At the r2SCAN level, tetragonal ordered Mg0.4Cd0.6Te (I-4m2, tetragonal) (uniaxial [100] strain of +1.6%) shows a calculated band gap Eg of 1.8 eV. In the lab, Mg0.4Cd0.6Te (alloy, F-43m) shows a band gap of 2.35 eV (film, 5 K).
At the HSE03 level, trigonal Al6PAs5 (P3m1, trigonal) (keeping the Ga6PAs5 lattice) shows a calculated band gap Eg of 2.2 eV.
According to SCAN0, HBr phase III (P = 0.5 GPa) has a calculated band gap Eg of 7.0 eV.
According to LDA, Sc2AlN3 (P2/m) has a calculated band gap Eg of 0.2 eV.
According to HSE06, AgNbMoAl (P4mm) has a calculated band gap Eg of 0.0 eV.
At the r2SCAN+SOC level, orthorhombic Y4AsBiSb2 (Cmmm, orthorhombic) shows a calculated band gap Eg of 0.0 eV.
According to HSEsol, orthorhombic ZnSc2In (Cmcm, orthorhombic) has a calculated band gap Eg of 0.0 eV.
According to mBEEF, orthorhombic SnO (Pmn2_1, orthorhombic) (+1% (001) biaxial strain) has a calculated band gap Eg of 1.8 eV. Experimentally, unstrained SnO (P4/nmm) has a band gap of 0.7 eV.
According to rev-vdW-DF2, Bi2S2Se (R-3m) (-0.8% uniaxial strain along [1-100]) has a calculated band gap Eg of 0.5 eV.
At the PBEsol+DMFT level, tetragonal HfZr2NbN4 (I4/mmm, tetragonal) shows a calculated band gap Eg of 0.0 eV.
According to HSE12s, orthorhombic VCr3 (Immm, orthorhombic) has a calculated band gap Eg of 0.0 eV.
According to rev-vdW-DF2, tetragonal PdNi2Cd3 (P4/mmm, tetragonal) has a calculated band gap Eg of 0.0 eV.
At the HSEsol level, WPtAu (I4mm) shows a calculated band gap Eg of 0.0 eV.
According to HSE06, rhombohedral Na2HfWO6 (R-3, rhombohedral) has a calculated band gap Eg of 3.9 eV.
At the HISS level, tetragonal Cu3PS4 (I-42m, tetragonal) shows a calculated band gap Eg of 2.6 eV.
According to HSE06, rhombohedral Ga2LuAlS6 (R3, rhombohedral) has a calculated band gap Eg of 2.1 eV.
According to HSE06, orthorhombic Y3TaN4 (Cmmm, orthorhombic) (keeping the Sc3TaN4 lattice) has a calculated band gap Eg of 0.0 eV.
According to PBEsol, tetragonal ordered Rb2S0.5Se0.5 (P4/mmm, tetragonal) (+0.5% (001) biaxial strain) has a calculated band gap Eg of 1.9 eV.
At the MGGAC level, tetragonal MgAg2SnTe4 (I-4, tetragonal) (uniaxial [100] strain of +2.4%) shows a calculated band gap Eg of 1.3 eV.
According to DSH, vacancy-ordered double perovskite Rb2TiCl6 (Fm-3m) has a calculated band gap Eg of 5.5 eV.
According to HSE06, CuBC4N4 (P-43m) (-1.6% biaxial strain in the (001) plane) has a calculated band gap Eg of 4.8 eV.
According to HSE06+D3(BJ), 1T-VTe2 (+2.25% shear, axes [1-100] and [11-20]) has a calculated band gap Eg of 0.0 eV.
According to HSE12s, monoclinic Mg4Pt3AuGa2 (C2, monoclinic) (+2% (001) biaxial strain) has a calculated band gap Eg of 0.0 eV.
At the rVV10 level, monoclinic AlBr2 (C2/m, monoclinic) (keeping the GaBr2 lattice) (remark: doubtful: it relaxed to a cell whose proportions differ from the given one's by over 8%) shows a calculated band gap Eg of 2.7 eV.
According to HSE06, cubic CoAl (P2_13, cubic) has a calculated band gap Eg of 0.5 eV. When CoAl (Pm-3m) is measured, the band gap is 0 eV (metallic, no gap).
At the rVV10 level, orthorhombic CH3Cl (Cmc2_1, orthorhombic) shows a calculated band gap Eg of 5.4 eV.
According to HSE06, orthorhombic ordered Zn0.5Hg0.5S (Pmn2_1, orthorhombic) (+0.75% (001) biaxial strain) has a calculated band gap Eg of 1.5 eV.
According to GW (G0W0@HSE06), monoclinic As2Se3 (C2/m, monoclinic) (uniaxial [100] strain of +1.5%) has a calculated band gap Eg of 1.3 eV. In experiments on unstrained As2Se3 (P21/c), the band gap is 1.99 eV (single crystal, 10 K, electroabsorption).
At the HSE06+D3(BJ) level, 2H-WSe2 (P6_3/mmc, hexagonal) (uniaxial [11-20] strain of +0.5%) shows a calculated band gap Eg of 1.5 eV. Experiment gives unstrained WSe2 (layer-type, P63/mmc) a band gap of 1.2 eV.
At the WC level, BeCdGe2As4 (I-4) (on the lattice of BeCdSi2As4) shows a calculated band gap Eg of 0.4 eV.
At the HISS+SOC level, HfTeH2 (R3m) shows a calculated band gap Eg of 0.9 eV.
According to r2SCAN, MgAg2SnSe4 (P-42m) (+1.5% uniaxial strain along [001]) has a calculated band gap Eg of 0.4 eV.